Computed values

formula  symmetry  case  observed  functional  remark  result
hexagonal Mn<sub>6</sub>AlBSb  P-6  -  -  GGA-PBEsol  -  formation energy -0.02 eV per atom
Mg4ReN4  P-43m  -  -  GGA-PBE  doubtful: it includes the strain energy of another functional's geometry  formation energy 0.14 eV per atom
β1-Ni<sub>3</sub>Si  -  -  -  WC  -  density of states within about 0.2 eV of the Fermi level 0.551 states/eV per atom; mean Fermi velocity 1.509 10⁵ m/s
monoclinic W<sub>4</sub>Nb<sub>3</sub>  C2/m  lattice fixed to that of W<sub>4</sub>Mo<sub>3</sub>  -  GGA-PBEsol  -  mean distance to the nearest neighbour 2.715 Å; mean distance from the Nb site to its 8 nearest neighbours 2.726 Å
MnAg2Sn  Fm-3m  -  -  GGA-PBEsol  without LO-TO splitting  highest zone-center phonon 148 cm⁻¹
orthorhombic CSi<sub>3</sub>  Fmm2  -  -  GGA-PBEsol  -  density of states within about 0.2 eV of the Fermi level 0.261 states/eV per atom; mean Fermi velocity 6.532 10⁵ m/s
orthorhombic Ag<sub>3</sub>Cu<sub>3</sub>Sn<sub>2</sub>  Pmm2  -  -  MACE-MPA-0 (machine-learned potential)  -  shear modulus (Hill average) 22.30 GPa; Young's modulus (Hill average) 61.17 GPa
tetragonal ordered ZnS<sub>0.5</sub>Te<sub>0.5</sub>  P-4m2  biaxial ε<sub>∥</sub> = -2.25%, (110) plane  -  GGA-PBEsol  -  hole mass (harmonic mean over directions) 0.232 m_e; energy relative to the unstrained cell 6.477 meV/atom; mean in-plane stress, positive in tension -1.870 GPa
hexagonal ZnTe  P6<sub>4</sub>22  -  ZnTe (F-43m): volume 28.22 Å³/atom (diffraction)  DFT-LDA  -  volume 24.7 Å³ per atom
monoclinic ordered Sn<sub>0.25</sub>Ge<sub>0.75</sub>O<sub>2</sub>  C2/m  (001) biaxial strain, ε<sub>∥</sub> = +1%, ε<sub>⊥</sub> = 0  -  PBE0@PBE  -  calculated smallest direct gap 3.057 eV
ZrPtSiP  P4/nmm  -  -  GGA-PBEsol  -  calculated band gap 0.00 eV
rhombohedral CoNi<sub>2</sub>Cu<sub>2</sub>  R3m  biaxial ε<sub>∥</sub> = +1%, (0001) plane  -  GGA-PBE  -  strain normal to the (0001) plane -0.616 %
hexagonal Nb<sub>2</sub>VN<sub>3</sub>  P-6m2  -  -  PET-OMAD-S (machine-learned potential)  -  volume 10.0 Å³ per atom
cubic Na  Im-3m  -  volume 39.49 Å³/atom (293 K, diffraction)  PET-MAD-S 1.6 (machine-learned potential)  -  volume 37.6 Å³ per atom
rhombohedral ordered In<sub>0.4</sub>Ga<sub>0.6</sub>N  R3m  -  -  GGA-PBE  doubtful: the gap is so narrow that the bands may be inverted  hole mass (harmonic mean over directions) 0.117 m_e
zincblende MgS  -  -  a = 5.62 Å (zincblende); MgS (cubic, Fm-3m): density 2.68 g/cm³ (theoretical density)  GGA-PBEsol  -  density 2.078 g/cm³; mean distance to the nearest neighbour 2.446 Å; lattice constant a 5.648 Å; mean distance from the Mg site to its 4 nearest neighbours 2.446 Å
Cd8S7Se  P3m1  -  -  DFT-LDA  -  hole mass (harmonic mean over directions) 0.328 m_e
rhombohedral HfNCl  R-3m  biaxial ε<sub>∥</sub> = +1.5%, (0001) plane  unstrained HfNCl (β, R-3m): band gap 3.5 eV (indirect, approximate)  r²SCANh  -  calculated band gap 3.19 eV
trigonal Cd<sub>5</sub>ZnO<sub>6</sub>  P-3m1  under an applied pressure of 10 GPa  Cd5ZnO6 (alloy, Fm-3m): band gap 1.09 eV (film, ARPES)  HSE06 hybrid DFT  doubtful: the step to a band edge, which was taken from another method's bands, may not hold here  calculated band gap 1.19 eV
ordered Sb<sub>2</sub>S<sub>1.5</sub>Se<sub>1.5</sub>  -  atomically thin sheet  -  HSE06@PBE  -  calculated smallest direct gap 1.827 eV
hexagonal Ti<sub>4</sub>CdAlC<sub>2</sub>  P-6m2  biaxial ε<sub>∥</sub> = +0.8%, (10-10) plane  -  GGA-PBEsol  -  calculated band gap 0.00 eV
TiNiSi2  P4/mmm  +2.4% uniaxial strain along [001], other dimensions held  -  GGA-PBEsol  -  density of states within about 0.2 eV of the Fermi level 0.502 states/eV per atom; mean Fermi velocity 4.140 10⁵ m/s; energy relative to the unstrained cell 5.464 meV/atom; uniaxial stress, positive in tension 6.397 GPa
rhombohedral EuCO<sub>3</sub>  R3m  lattice fixed to that of BaCO<sub>3</sub>  -  GGA-PBE  -  largest spin moment on one atom 6.685 μB
monoclinic ordered MgS<sub>0.75</sub>Te<sub>0.25</sub>  Cm  under an applied pressure of 4 GPa  -  GGA-PBE  -  lattice constant a 14.78 Å; lattice constant b 4.118 Å; lattice constant c 7.027 Å; density 2.806 g/cm³; mean distance to the nearest neighbour 2.454 Å; mean distance from the Mg site to its 4 nearest neighbours 2.498 Å
Cs4HfPbCl12  R-3m  -  -  PET-OMat-S (machine-learned potential)  -  lowest optical phonon at the zone centre (negative if imaginary) 18.77 cm⁻¹
hexagonal ordered W<sub>0.25</sub>Mo<sub>0.75</sub>N  P-6m2  -  -  SevenNet-0 (machine-learned potential)  -  formation energy -0.39 eV per atom
tetragonal Ba<sub>2</sub>PbZr<sub>3</sub>O<sub>9</sub>  P4/mmm  under an applied pressure of 10 GPa  -  PET-MAD-S 1.6 (machine-learned potential)  -  volume 13.9 Å³ per atom
hexagonal LiVNBr  P-6m2  under an applied pressure of 2 GPa  -  PBE+D3(BJ)  -  magnetic moment 0.10 μB per atom
monoclinic InS  C2/m  biaxial ε<sub>∥</sub> = -1%, (001) plane  -  revPBE+D3(BJ)  -  energy relative to the unstrained cell 1.310 meV/atom; mean in-plane stress, positive in tension -0.964 GPa
rhombohedral Li<sub>2</sub>SbNbO<sub>6</sub>  R-3  uniaxial strain ε = +0.75% along [0001]  -  GGA-PBEsol  without LO-TO splitting  highest zone-center phonon 828 cm⁻¹
FePtNi2  Fm-3m  -  -  GGA-PBE  doubtful: a missing or small moment may come from starting with too little spin, or none  formation energy 0.23 eV per atom
tetragonal HfZrTi<sub>2</sub>O<sub>8</sub>  I-4  -  -  PW91  -  calculated band gap 3.17 eV